First-principles data

PBEsol+SOC predicts that B20 CrGe has a D(E) averaged from about 0.2 eV below to about 0.2 eV above EF of 0.972 states/eV per atom, a maximum site-projected spin moment of 0.771 μ_B and a highest atom-resolved orbital moment mL in absolute value of 0.007 μ_B.
r²SCAN predicts that NbCrSr2O6 (C2/m) (ε_[010] = +1%, uniaxial) (remark: not the ground state) has a volume per atom of 12.3 Å^3/atom.
LDA predicts that Al2CuAg (Cmme) (constrained to the IrCuAl2 lattice) has a D(E) averaged from about 0.2 eV below to about 0.2 eV above EF of 0.321 states/eV per atom.
HSE gives CdPt4Ba (F-43m) (biaxially strained by +2% in the (001) plane) (remark: without LO-TO splitting) a highest phonon wavenumber at q = 0 (without LO–TO splitting) of 190 cm⁻¹.
optB88-vdW gives Ag3CuRh (Cm) a formation energy of 0.17 eV per atom.
HSE gives Bi6Ca4O13 (Amm2) a calculated smallest valence-to-conduction band gap at the same k-point of 2.987 eV. In the lab, Bi6Ca4O13 (Amm2) shows a band gap of 2.82 eV (powder, diffuse reflectance).
r²SCAN predicts that SnZrY (P4/nmm) has a mass per unit volume of 6.285 g/cm^3, a mean distance to the closest neighbouring atom of 3.117 Å, an a-axis length of 4.380 Å, a cell length c of 8.232 Å and an average Sn-site bond length (9 nearest neighbors) of 3.140 Å.
HSEsol predicts that Co3YB2 (P6/mmm) (pressure: 5 GPa) has a frequency of the lowest Γ-point optical mode (negative values denote imaginary frequencies) of 178.1 cm⁻¹.